We ran PBEsol on ordered Cd0.25Zn0.75O in Cm, No. 8 and found that its theoretical band gap is 0.27 eV. Experiment gives Cd0.25Zn0.75O (alloy, P63mc) a band gap of 2.46 eV (film, near-band-edge luminescence).

When θ-Al2O3 in C2/m is calculated with GW (G0W0 from PBE), the theoretical band gap is 7.25 eV. As measured, it has a band gap of 7.4 eV (θ).

We ran r2SCAN on TiW2Ta2 in Cm, No. 8 and found that its theoretical band gap is 0.00 eV.

When PbCdSeTe in R3m, No. 160 is calculated with r²SCAN+D3(BJ), the theoretical band gap is 1.00 eV.

When SrZnTe2 in P3m1, No. 156 (at 0.5 GPa) is calculated with LDA, the theoretical band gap is 0.55 eV.

We ran optB88-vdW on Zr5TiN6 in C2/m, No. 12 and found that its theoretical band gap is 0.00 eV.

When a sheet of CrBi2S2Te2 is calculated with PBE, the theoretical band gap is 0.00 eV.

We ran HSE06@PBE on Zn2SeTe in R3m (+1.5% biaxial strain in the (0001) plane) and found that its theoretical band gap is 1.39 eV. Experiment gives unstrained ZnSe0.5Te0.5 (alloy, F-43m) a band gap of 2.3 eV.